First-principles data

PET-OMat-S (machine-learned potential) gives ZrVWC<sub>2</sub> (#160) an average volume per atom of 12.3 A^3/atom.
DFT (PBE) gives ordered Sn<sub>0.75</sub>Ge<sub>0.25</sub>O<sub>2</sub> (#71) an average volume per atom of 11.8 A^3/atom.
DFT (r2SCAN) gives TaRhCo2 (P4/mmm) an average volume per atom of 12.7 A^3/atom.
DFT (PBEsol) gives hcp Cd an average volume per atom of 20.9 A^3/atom. When it is measured, the volume is 21.59 Å³/atom (diffraction).
PBE+D3 predicts that Cs<sub>3</sub>Sb (#194) has an average volume per atom of 57.5 A^3/atom.
PET-OMAD-S (machine-learned potential) gives BaSi (Cmcm) an average volume per atom of 30.3 A^3/atom. In experiments on BaSi (Cmcm), the volume is 30.97 Å³/atom (diffraction).
DFT (PBEsol) gives NaCl-type CaSe an average volume per atom of 25.4 A^3/atom.
DFT (PBEsol) predicts that LaIn<sub>3</sub> (#221) has an average volume per atom of 26.1 A^3/atom.
DFT (PBEsol) gives V<sub>2</sub>CN (#187) an average volume per atom of 10.0 A^3/atom.
PET-OMAD-S (machine-learned potential) predicts that Na<sub>2</sub>In<sub>2</sub>Se<sub>3</sub>S (#8) has an average volume per atom of 23.0 A^3/atom.
MACE-MPA-0 (machine-learned potential) predicts that TiRuAl (#107) has an average volume per atom of 14.8 A^3/atom.
GFN1-xTB (tight binding) gives cubic AlP ((001)-plane biaxial strain: +1%) an average volume per atom of 21.7 A^3/atom.
PBEsol+D3 gives Mg<sub>3</sub>STe<sub>2</sub> (#119) an average volume per atom of 28.8 A^3/atom.
DFT (PBE) predicts that hexagonal diamond Si (P63/mmc) (+1.5% uniaxial strain along [11-20]) has an average volume per atom of 20.7 A^3/atom. As measured, unstrained Si (Fd-3m) has a volume of 20.02 Å³/atom (300 K, diffraction).
GFN1-xTB (tight binding) predicts that CuPt-ordered In<sub>0.5</sub>Al<sub>0.5</sub>P has an average volume per atom of 23.8 A^3/atom.
SevenNet-0 (machine-learned potential) gives Ga<sub>3</sub>NP<sub>2</sub> (#156) an average volume per atom of 18.1 A^3/atom.
DFT (PBE) predicts that ZnO (F-43m) has an average volume per atom of 12.3 A^3/atom. Experiment gives ZnO (P63mc) a volume of 11.90 Å³/atom (298 K, diffraction).
DFT (PBE) gives rutile-type SiO<sub>2</sub> (under 7.5 GPa pressure) an average volume per atom of 7.8 A^3/atom. When SiO2 (P42/mnm) at ambient pressure is measured, the volume is 7.77 Å³/atom (diffraction).
DFT (PBEsol) predicts that Li (#225) has an average volume per atom of 20.0 A^3/atom. Experiment gives Li (Fm-3m) a volume of 21.35 Å³/atom (diffraction).
vdW-DF2 gives auricupride (AuCu<sub>3</sub>) (under 8 GPa pressure) an average volume per atom of 14.0 A^3/atom. In the lab, AuCu3 (Pm-3m) at ambient pressure shows a volume of 13.08 Å³/atom (diffraction).
DFT (PBEsol) gives TlCl (#225) an average volume per atom of 31.7 A^3/atom. Experiment gives TlCl (Pm-3m) a volume of 29.68 Å³/atom (diffraction).
DFT (r2SCAN) gives Y2C (R-3m) (+1.5% biaxial strain in the (0001) plane) an average volume per atom of 23.7 A^3/atom. As measured, unstrained Y2C (R-3m) has a volume of 22.71 Å³/atom (diffraction).
PET-MAD-S 1.6 (machine-learned potential) gives KZnP (#187) an average volume per atom of 24.1 A^3/atom. When KZnP (P63/mmc) is measured, the volume is 24.48 Å³/atom (diffraction).
DFT (PBEsol) gives SrPd<sub>2</sub>Ge<sub>2</sub> (#139) an average volume per atom of 19.5 A^3/atom.
PET-OMat-S (machine-learned potential) gives Ta<sub>3</sub>VC<sub>2</sub> (#156) an average volume per atom of 13.2 A^3/atom.
DFT (LDA) predicts that pyrite-type FeTe<sub>2</sub> has an average volume per atom of 19.0 A^3/atom. Experimentally, FeTe2 (Pnnm) has a volume of 21.44 Å³/atom (diffraction).
DFT (PBEsol) predicts that Ti<sub>4</sub>FeRe<sub>3</sub> (#229) has an average volume per atom of 14.2 A^3/atom.
PET-OMAD-S (machine-learned potential) predicts that half-Heusler TiCoSb ((001)-plane biaxial strain: +1.2%) has an average volume per atom of 16.7 A^3/atom.
DFT (PBE) predicts that NbMoSiC (P-6m2) has an average volume per atom of 13.5 A^3/atom.
DFT (LDA) predicts that MgZn<sub>2</sub>O<sub>3</sub> (#139) (uniaxial [001] strain of -2.25%) has an average volume per atom of 9.2 A^3/atom.
DFT (PBE) gives TiSiC2 (R3m) an average volume per atom of 11.9 A^3/atom.
PET-OMat-S (machine-learned potential) gives β′-AuZn an average volume per atom of 16.2 A^3/atom. When it is measured, the volume is 16.23 Å³/atom (diffraction).